DFT results

| Formula | Symmetry | Case | Method | Remark | Result | observed |
|---|---|---|---|---|---|---|
| monoclinic Pd3PtGe2Si2 | Pm | - | LDA | - | density of states within about 0.2 eV of the Fermi level 0.302 states/eV per atom | - |
| layered lithium cobalt oxide | - | - | GGA-PBE | doubtful | static dielectric constant 17.4 | - |
| trigonal ordered Cd0.25Zn0.75S | P3m1 | -2.4% uniaxial strain along [1-100] | Stillinger-Weber (force field) | - | volume 20.8 Å³/atom | - |
| IrAu3N | Pm-3m | - | SevenNet-0 (machine-learned potential) | - | bulk modulus 197 GPa | - |
| rhombohedral Zr3Ti4N7 | R3m | +3% uniaxial strain along [0001] | GGA-PBE | - | mean transverse strain -0.827 % | - |
| rhombohedral octalithium plumbate (Li8PbO6) | R-3 | +6.75% shear strain between [1-100] and [0001] | PBE+D3 | - | theoretical smallest direct gap 2.596 eV | - |
| orthorhombic Sc2AlN3 | Immm | -1.5% biaxial strain in the (001) plane | GGA-PBEsol | - | energy relative to the unstrained cell 7.747 meV/atom; mean in-plane stress, positive in tension -7.985 GPa | - |
| tetragonal CaPd2Ge2 | I4/mmm | - | GGA-PBE | - | theoretical band gap 0.00 eV | band gap = 0 eV (a metal, no gap) |
| trigonal Pb3SiC2 | P3m1 | at 3 GPa | AM05 | - | theoretical band gap 0.00 eV | - |
| Hf2VSe6 | - | two-dimensional structure | GGA-PBEsol | - | work function 5.41 eV | - |
| rhombohedral ordered HgS0.8Se0.2 | R3m | - | Stillinger-Weber (force field) | - | lowest optical phonon at the zone centre (negative if imaginary) 29.60 cm⁻¹ | - |
| trigonal Pb2Si6C5Ge3 | P3m1 | - | GGA-PBE | - | theoretical band gap 0.00 eV | - |
| monoclinic Ag2H2OSe | Pm | +1.5% shear strain between [010] and [100] | HSE06+D3(BJ) | doubtful: the step to a band edge, which was taken from another method's bands, may not hold here | theoretical smallest direct gap 0.556 eV | - |
| rhombohedral K4CrPtF12 | R-3m | - | r²SCAN | - | largest spin moment on one atom 1.675 μB | - |
| hexagonal Mg3Au | P63/mmc | - | GGA-PBE | - | density 5.791 g/cm³; mean distance to the nearest neighbour 2.944 Å; lattice constant a 6.071 Å; lattice constant c 4.849 Å; mean distance from the Au site to its 12 nearest neighbours 2.998 Å | a = 4.63, c = 8.44 Å (DO_18) |
| rhombohedral ordered Al0.6Ga0.4P0.2As0.8 | R3m | - | PET-OMat-S (machine-learned potential) | - | bulk modulus 67 GPa | - |
| trigonal HfSSe | P3m1 | +1.5% biaxial strain in the (0001) plane, other dimensions held | GW (G0W0@PBE) | - | theoretical band gap 1.55 eV | - |
| C15 ZrZn2 | Fd-3m | -3% uniaxial strain along [001] | PET-OMat-S (machine-learned potential) | - | volume 16.7 Å³/atom | unstrained ZrZn2 (Fd-3m): volume = 16.86 Å³/atom (diffraction) |
| tetragonal ordered PbZr0.5Ti0.5O3 | P4mm | -0.8% biaxial strain in the (001) plane | GGA-PBE | - | theoretical smallest direct gap 2.097 eV | - |
| Nb2B | I4/mcm | - | GGA-PBEsol | - | density 8.111 g/cm³; mean distance to the nearest neighbour 2.455 Å; lattice constant a 5.745 Å; lattice constant c 4.878 Å; mean distance from the Nb site to its 15 nearest neighbours 2.844 Å | - |
| Al4AsN3 | Cm | - | MACE-MPA-0 (machine-learned potential) | - | volume 13.3 Å³/atom | - |
| trigonal ordered In0.5Ga0.5FeO3 | P-3m1 | +1.5% biaxial strain in the (10-10) plane | MACE-MPA-0 (machine-learned potential) | - | volume 11.9 Å³/atom | - |
| 2H-gallium phosphide | - | - | GGA-PBE | doubtful | mean electronic relative permittivity 10.35 | GaP (cubic, F-43m): electronic permittivity = 8.8 |
| orthorhombic In2GaP3 | Imm2 | +1.5% uniaxial strain along [100] | LDA | - | volume 23.1 Å³/atom | - |